First-principles data

formula & symmetry & theory & result & experiment \\
\hline
La6MoO12 & R-3 & r²SCAN & ε_inf 4.58; ionic dielectric constant 27.1; refractive index (RI) 2.14; optical anisotropy Δn 0.072; normal-incidence reflectivity from ε∞ 0.132; electronic polarizability αe 39.5 Å³ per formula unit & - \\
Sr3P2O2S6 & P-3m1 & HSE & ε_inf 3.92; refractive index (RI) 1.98; optical anisotropy Δn 0.135; normal-incidence reflectivity from ε∞ 0.108; electronic polarizability αe 34.6 Å³ per formula unit & - \\
CuGeO3 & P21/c & HSE & ε_inf 4.11; refractive index (RI) 2.03; optical anisotropy Δn 0.103; normal-incidence reflectivity from ε∞ 0.115; electronic polarizability αe 6.20 Å³ per formula unit & CuGeO3 (Pmma): electronic permittivity = 3.5 (along x, axis labelled x in source) \\
beta-CuI & P63mc & HSE & ε_inf 5.07; refractive index (RI) 2.25; optical anisotropy Δn 0.024; normal-incidence reflectivity from ε∞ 0.148; electronic polarizability αe 7.35 Å³ per formula unit & CuI (F-43m): electronic permittivity = 4.84; CuI (marshite, F-43m): refractive index = 2.345 (at 589 nm) \\